| Formula | Theory | Volume [Å³ per atom] | measured |
|---|---|---|---|
| β-FeB | PET-OMat-S (machine-learned potential) | 8.0 | volume 8.23 Å³/atom (300 K, diffraction) |